First-principles data

Na2TeBr3Cl3 (Cm) by MACE-MPA-0 (machine-learned potential) → volume 33.1 Å³ per atom
Mo2C (P-3m1) by PBEsol → volume 12.3 Å³ per atom
scheelite ZrGeO4 by r2SCAN → volume 10.5 Å³ per atom; vs lab value: volume = 10.41 Å³/atom (diffraction)
Ruddlesden-Popper Fe2Sr3O6 by PET-OMat-S (machine-learned potential) (remark: not the ground state) → volume 14.4 Å³ per atom
InAgSn8 (C222) by MACE-MPA-0 (machine-learned potential) → volume 27.6 Å³ per atom
Ti-Mo compound TiMo2 (Cmcm) by SevenNet-0 (machine-learned potential) → volume 15.9 Å³ per atom
Ba2CaScSb2 (barium calcium scandium antimonide) (P-4m2) by HSE06 → volume 35.3 Å³ per atom
WHf2SSe5 (P3m1) by r2SCAN+rVV10 → volume 23.1 Å³ per atom
In4Ga3P3As4 (R3m), -1.5% uniaxial strain along [0001] by HSE06 → volume 24.7 Å³ per atom
B2 AgLa by SCAN → volume 27.3 Å³ per atom; vs lab value: volume = 26.58 Å³/atom (diffraction)
Cd3HgS4 (cadmium mercury sulfide) (R3m) by LDA → volume 24.2 Å³ per atom
Sc-Ta-Al compound ScTaAl4 (F-43m) by r2SCAN → volume 16.5 Å³ per atom